{"formula": "In₂Al₅P₄Sb₃", "sg": "#8", "case": "neutral antisite P on the Sb sublattice (next to 3 Al and 1 In), 70-atom supercell", "xc": "HSE06", "calculated largest energy gap near the Fermi level [eV]": 1.069, "calculated electronic gap between occupied and empty levels [eV]": 1.069}
{"formula": "4H-silicon carbide", "case": "Pb replacing Si (site 1 of 2), on 1 of 36 sublattice sites", "xc": "LAK", "remark": "doubtful: it includes the strain energy of another functional's geometry", "substitution energy E_sub [eV]": 5.46}
{"formula": "Nb2CuAl3", "sg": "P63/mmc", "case": "(10-10) surface, 8.8 Å film", "xc": "r2SCAN+rVV10", "surface energy γ [J m-2]": 2.47}
{"formula": "dicobalt germanide", "sg": "#129", "case": "(001) surface, slab thickness = 17.5 Å", "xc": "r2SCAN+rVV10", "surface energy γ [J m-2]": 1.42}
{"formula": "AgGe₂P₃", "sg": "#9", "xc": "SevenNet-0 (machine-learned potential)", "formation enthalpy [eV/atom]": -0.01}
{"formula": "MnCo3Ga4", "sg": "P4/mmm", "case": "Fe substituting for Co (8-fold site), 1 in 12", "xc": "r2SCAN", "remark": "doubtful", "substitution energy E_sub [eV]": 0.64}
{"formula": "BaBi₄O₆Cl₂", "sg": "#139", "case": "neutral Bi-site vacancy (site 1 of 2), 26-atom supercell", "xc": "rVV10", "DOS within ~0.4 eV of E_F [states/eV per atom]": 0.824}
{"formula": "Nb₈In", "sg": "#139", "xc": "PBEsol", "DOS within ~0.2 eV of E_F [states/eV per atom]": 1.030}
{"formula": "Ba₃OS₂", "sg": "#164", "case": "neutral O-site vacancy, 24-atom cell, μ_i = μ_i(pure element)", "xc": "PBEsol", "E_f [eV]": 5.32}
{"formula": "Y₂ZnAl", "sg": "#38", "case": "neutral antisite Zn on the Al sublattice, 24-atom supercell", "xc": "r2SCAN", "remark": "doubtful: the result may have an error that comes from the set-up or the analysis", "average nearest-neighbor outward relaxation at the defect site [Å]": 0.014}
{"formula": "SrAgAl₂Si", "sg": "#44", "case": "(100) surface, slab thickness = 6.3 Å", "xc": "r2SCAN", "remark": "doubtful", "DOS within ~0.2 eV of E_F [states/eV per atom]": 0.546}
{"formula": "SrNiGa₃", "sg": "#107", "case": "Si replacing Ga (6-fold site), 16.7% Si doping", "xc": "PBEsol", "DOS within ~0.4 eV of E_F [states/eV per atom]": 0.464}
{"formula": "FeCo2AlC", "sg": "P2/m", "case": "Mn substituting for Fe, 1 in 6", "xc": "HSE06", "remark": "doubtful", "substitution energy E_sub [eV]": -0.08}
{"formula": "Sr₂TeBr₂", "sg": "#166", "case": "two-dimensional crystal, 3-layer", "xc": "r2SCAN+D3(BJ)", "E_vac − E_CBM [eV]": 2.85}
{"formula": "KNa₂YCl₆", "sg": "#146", "case": "neutral Cl-site vacancy (site 1 of 2), 30-atom cell, μ_i = μ_i(pure element)", "xc": "HSE06", "remark": "doubtful: it includes the strain energy of another functional's geometry", "E_f [eV]": 4.67}
{"formula": "Cu₂InGaS₄", "sg": "#121", "xc": "HSE06", "calculated largest energy gap near the Fermi level [eV]": 1.477, "calculated electronic gap between occupied and empty levels [eV]": 1.477}
{"formula": "Ir₂Cu₃", "sg": "#166", "case": "(101̄1) surface, slab thickness = 9.2 Å", "xc": "HISS", "calculated band gap E_g [eV]": 0.00}
{"formula": "Rb₂InBiBrCl₅", "sg": "#1", "xc": "HSE06", "ρ_calc [g cm⁻³]": 3.366, "average nearest-neighbor distance [Å]": 2.888, "lattice parameter along the a axis [Å]": 8.087, "lattice constant b [Å]": 7.879, "c-axis length [Å]": 8.134, "mean nearest-neighbour distance of Cl [Å]": 2.718}
{"formula": "Zr₂MnCu", "sg": "#123", "xc": "r2SCAN", "DOS within ~0.2 eV of E_F [states/eV per atom]": 0.835, "mean carrier speed at the Fermi energy [10⁵ m/s]": 3.778}
{"formula": "Zr₅BSn₃", "sg": "#193", "case": "Bi replacing Sn, on 1 of 12 sublattice sites", "xc": "r2SCAN", "lattice parameter along the a axis [Å]": 8.558, "c-axis length [Å]": 5.834, "⟨d⟩ from the doped site to its 13 NNs [Å]": 3.236, "ΔV/V (per-atom volumes) [%]": 0.278}
{"formula": "V₂W₆CN₇", "sg": "#156", "case": "P replacing N (site 7 of 7), 4.76% P doping", "xc": "HSE06", "DOS within ~0.4 eV of E_F [states/eV per atom]": 0.344}
{"formula": "MnP-type nickel monosilicide", "experiment": "formation enthalpy -86.3 kJ/mol", "xc": "LDA", "remark": "doubtful: it includes the strain energy of another functional's geometry", "formation enthalpy [eV/atom]": -0.54}
{"formula": "calcium fluoride", "sg": "#62", "case": "Gd replacing Ca, on 1 of 8 sublattice sites", "xc": "HSE06", "calculated electronic gap between occupied and empty levels [eV]": 0.101, "M_tot per cell [μB]": 6, "max. atomic spin moment m_s [μB]": 6.336}
{"formula": "Ni₈Cu", "sg": "#139", "xc": "PBEsol", "B_0 [GPa]": 223}